formula, symmetry, system, theory, remark, result, observed
4H-ZnS, "P6₃mc, hexagonal", -, DFT (LDA), -, lowest Γ-point phonon frequency excluding acoustic modes (imaginary reported as negative) 54.01 1/cm, -
ThO2, I41/amd, -, DFT-PBEsol, -, lowest Γ-point phonon frequency excluding acoustic modes (imaginary reported as negative) 97.50 1/cm; direction-averaged optical dielectric constant 3.868; directionally averaged long-wavelength refractive index 1.967; Δn (n_e − n_o) 0.067, "ThO2 (Fm-3m): electronic permittivity = 4.7 (295 K, infrared ellipsometry), refractive index = 2.17 (at 589 nm)"
MoCs₂Cl₃Br₃, "R3m, rhombohedral", -, PET-OMat-S (machine-learned potential), -, lowest Γ-point phonon frequency excluding acoustic modes (imaginary reported as negative) 28.86 1/cm, -
Al₂TaTi, "Pmmm, orthorhombic", -, PET-OMat-S (machine-learned potential), -, lowest Γ-point phonon frequency excluding acoustic modes (imaginary reported as negative) 90.81 1/cm, -
2H-WSe2, P63/mmc, +1% biaxial strain in the (0001) plane, DFT (LDA), -, lowest Γ-point phonon frequency excluding acoustic modes (imaginary reported as negative) 24.26 1/cm; direction-averaged optical dielectric constant 12.98; directionally averaged long-wavelength refractive index 3.603, unstrained WSe2 (P63/mmc): refractive index = 4.5
AlAgTe₂, "P3̄m1, trigonal", +1.5% biaxial strain in the (0001) plane, PET-OMat-S (machine-learned potential), -, lowest Γ-point phonon frequency excluding acoustic modes (imaginary reported as negative) 48.57 1/cm, -
ordered GaTe₀.₂₅Se₀.₅S₀.₂₅, "P3m1, trigonal", -3.6% biaxial strain in the (0001) plane, PET-MAD-S 1.6+D3(BJ) (machine-learned potential), -, lowest Γ-point phonon frequency excluding acoustic modes (imaginary reported as negative) 18.99 1/cm, -
ReMoW₂S₈, "Pmm2, orthorhombic", -, GFN1-xTB (tight binding), doubtful: it relaxed to a cell whose proportions differ from the given one's by over 8%, lowest Γ-point phonon frequency excluding acoustic modes (imaginary reported as negative) 20.39 1/cm, -
ordered AlSe₀.₅S₀.₅, "P6̄m2, hexagonal", -, PET-OMat-S+D3(BJ) (machine-learned potential), -, lowest Γ-point phonon frequency excluding acoustic modes (imaginary reported as negative) 25.80 1/cm, -
ordered HfSn₀.₅Si₀.₅O₄, "I4̄m2, tetragonal", -, DFT (LDA), -, lowest Γ-point phonon frequency excluding acoustic modes (imaginary reported as negative) 58.50 1/cm; direction-averaged optical dielectric constant 4.328; directionally averaged long-wavelength refractive index 2.080; Δn (n_e − n_o) 0.129, -
AlCuMn₆, "P4/mmm, tetragonal", -, MACE-MPA-0 (machine-learned potential), -, lowest Γ-point phonon frequency excluding acoustic modes (imaginary reported as negative) 117.3 1/cm, -
TaZr, "P3̄m1, trigonal", -, EAM (force field), doubtful: it relaxed to a cell whose proportions differ from the given one's by over 8%, lowest Γ-point phonon frequency excluding acoustic modes (imaginary reported as negative) 46.03 1/cm, -